DFT results

According to DD-r2SCANH with spin-orbit coupling, β-LiGaO2 (single point on the r2SCAN geometry) has a computed VBM–CBM gap of 6.8 eV. In the lab, it shows a band gap of 5.6 eV (powder, optical band gap).
According to optB86b-vdW, Li2WO3(TeO3) (P21/c) has a computed VBM–CBM gap of 3.4 eV.
According to PBE0, monoclinic Sm2Mn3Sb4S12 (C2/m) (single point on the r2SCAN geometry) (remark: 4f levels left out) has a computed VBM–CBM gap of 2.3 eV. In experiments on it, the optical gap is 1.5 eV.
According to HISS, α-Bi2O3 (P21/c) (single point on the r2SCAN geometry) has a computed VBM–CBM gap of 3.8 eV. Experiment gives it a band gap of 2.8 eV (approximate).